Computed values

BaCd2S3 in Cmmm, #65; PET-MAD-S 1.6 (machine-learned potential) (remark: without LO-TO splitting); highest phonon wavenumber at q = 0 (without LO–TO splitting) 286 cm⁻¹
half-Heusler YPdBi in F-43m, +3% uniaxial strain along [110]; PET-MAD-S 1.6 (machine-learned potential) (remark: without LO-TO splitting); highest phonon wavenumber at q = 0 (without LO–TO splitting) 157 cm⁻¹
Hf2Ti2AlN5 in Imm2, #44; MACE-MPA-0 (machine-learned potential) (remark: without LO-TO splitting); highest phonon wavenumber at q = 0 (without LO–TO splitting) 564 cm⁻¹
niobium(IV) selenide, isolated sheet, +0.5% in-plane uniaxial strain perpendicular to the shortest lattice vector; DFT-PBE (remark: without LO-TO splitting); highest phonon wavenumber at q = 0 (without LO–TO splitting) 284 cm⁻¹
GaAl2PAs2 in P3m1, #156, ε_[0001] = +1.5%, uniaxial; DFT-PBE (remark: without LO-TO splitting); highest phonon wavenumber at q = 0 (without LO–TO splitting) 395 cm⁻¹
ordered Mo0.75W0.25S2 in Imm2, #44; PET-OMat-S+D3(BJ) (machine-learned potential) (remark: without LO-TO splitting); highest phonon wavenumber at q = 0 (without LO–TO splitting) 459 cm⁻¹
hexagonal nickel monotelluride, -1% (0001) biaxial strain; SevenNet-l3i5 (machine-learned potential) (remark: without LO-TO splitting); highest phonon wavenumber at q = 0 (without LO–TO splitting) 218 cm⁻¹
epsilon-elemental iron, ε_[11-20] = +3%, uniaxial; PET-OMAD-S (machine-learned potential) (remark: without LO-TO splitting); highest phonon wavenumber at q = 0 (without LO–TO splitting) 305 cm⁻¹
RuCuAl12 in Amm2, #38, 10 GPa; PET-OMat-S (machine-learned potential) (remark: without LO-TO splitting); highest phonon wavenumber at q = 0 (without LO–TO splitting) 474 cm⁻¹
AlBN2 in P3m1, #156, -1.5% (0001) biaxial strain; DFT-PBEsol (remark: without LO-TO splitting); highest phonon wavenumber at q = 0 (without LO–TO splitting) 1024 cm⁻¹
LaOBiTe2 in P4/nmm, #129; SevenNet-l3i5+D3(BJ) (machine-learned potential) (remark: without LO-TO splitting); highest phonon wavenumber at q = 0 (without LO–TO splitting) 420 cm⁻¹
ordered Hg0.5Mg0.5S in P3m1, #156, ε_[0001] = +2%, uniaxial; DFT-PBE (remark: without LO-TO splitting); highest phonon wavenumber at q = 0 (without LO–TO splitting) 309 cm⁻¹
ordered In0.5Ga0.5P0.5Sb0.5 in R3m, #160, in the unit cell of InGaAsSb; DFT-PBEsol (remark: without LO-TO splitting); highest phonon wavenumber at q = 0 (without LO–TO splitting) 309 cm⁻¹
ScInN2 in R-3m; DFT-PBE (remark: without LO-TO splitting); highest phonon wavenumber at q = 0 (without LO–TO splitting) 594 cm⁻¹
sphalerite (zinc monosulfide), 3 GPa; DFT-PBEsol (remark: without LO-TO splitting); highest phonon wavenumber at q = 0 (without LO–TO splitting) 297 cm⁻¹; vs measured: ZnS (F-43m) at ambient pressure: highest zone-centre phonon 277 cm⁻¹ (Raman scattering at room temperature)
Au2CoIn in P3m1, #156; SevenNet-l3i5 (machine-learned potential) (remark: without LO-TO splitting); highest phonon wavenumber at q = 0 (without LO–TO splitting) 203 cm⁻¹
NiAgCu4Al2 in R3m; EAM (force field) (remark: without LO-TO splitting); highest phonon wavenumber at q = 0 (without LO–TO splitting) 273 cm⁻¹
MgCuO2 in P-6m2, #187; MACE-MPA-0 (machine-learned potential) (remark: without LO-TO splitting); highest phonon wavenumber at q = 0 (without LO–TO splitting) 496 cm⁻¹
zirconium silicon sulfide in P4/nmm, #129, (001) in-plane biaxial strain of +1%, no out-of-plane cell relaxation; MACE-MPA-0 (machine-learned potential) (remark: without LO-TO splitting); highest phonon wavenumber at q = 0 (without LO–TO splitting) 317 cm⁻¹; vs measured: unstrained ZrSiS (tetragonal PbFCl-type, P4/nmm): highest zone-centre phonon 347 cm⁻¹ (single crystal, 300 K, Raman spectroscopy)
SrMnTiSe4 in Imma, #74; PET-OMat-S (machine-learned potential) (remark: without LO-TO splitting); highest phonon wavenumber at q = 0 (without LO–TO splitting) 233 cm⁻¹
ordered Ba0.5Sr0.5TiS3 in P-6m2, #187; SevenNet-l3i5 (machine-learned potential) (remark: without LO-TO splitting); highest phonon wavenumber at q = 0 (without LO–TO splitting) 389 cm⁻¹
α-LiAlO2 in R-3m; WC (remark: without LO-TO splitting); highest phonon wavenumber at q = 0 (without LO–TO splitting) 724 cm⁻¹
KCdSb in P4/nmm, #129, ε_[110] = +1.5%, uniaxial; AM05 (remark: without LO-TO splitting); highest phonon wavenumber at q = 0 (without LO–TO splitting) 141 cm⁻¹
W3MoO12 in P4; DFT-PBE (remark: without LO-TO splitting); highest phonon wavenumber at q = 0 (without LO–TO splitting) 1031 cm⁻¹
clausthalite (lead monoselenide), +1% (001) biaxial strain; revTPSS (remark: without LO-TO splitting); highest phonon wavenumber at q = 0 (without LO–TO splitting) 60 cm⁻¹; vs measured: unstrained PbSe (Fm-3m): zone-centre TO phonon 44 cm⁻¹ (300 K)
Ga2InBAs4 in Pm, #6; PET-OMAD-S (machine-learned potential) (remark: without LO-TO splitting); highest phonon wavenumber at q = 0 (without LO–TO splitting) 580 cm⁻¹
ZrN in P63/mmc, -1% uniaxial strain along [1-100]; DFT-PBE (remark: without LO-TO splitting); highest phonon wavenumber at q = 0 (without LO–TO splitting) 618 cm⁻¹
ordered In0.5Ga0.5Se0.5Te0.5 in P-6m2, #187, -0.5% (0001) biaxial strain; PET-OMat-S+D3(BJ) (machine-learned potential) (remark: without LO-TO splitting); highest phonon wavenumber at q = 0 (without LO–TO splitting) 273 cm⁻¹
ordered SrZr0.5Ti0.5O3 in Fm-3m, #225; DFT (LDA) (remark: without LO-TO splitting); highest phonon wavenumber at q = 0 (without LO–TO splitting) 869 cm⁻¹
Sr2PbSnO6 in P4/mmm, #123; MACE-MPA-0 (machine-learned potential) (remark: without LO-TO splitting); highest phonon wavenumber at q = 0 (without LO–TO splitting) 678 cm⁻¹
NaHF2 in R-3m, -1.2% uniaxial strain along [0001]; DFT-PBEsol (remark: without LO-TO splitting); highest phonon wavenumber at q = 0 (without LO–TO splitting) 1862 cm⁻¹; vs measured: unstrained NaHF2 (R-3m): highest zone-centre phonon 1500 cm⁻¹ (A2u, HF2 asymmetric stretch, broad band, vibrational and neutron spectroscopy)
Pd3Fe in Fm-3m, #225; MACE-MPA-0 (machine-learned potential) (remark: without LO-TO splitting); highest phonon wavenumber at q = 0 (without LO–TO splitting) 183 cm⁻¹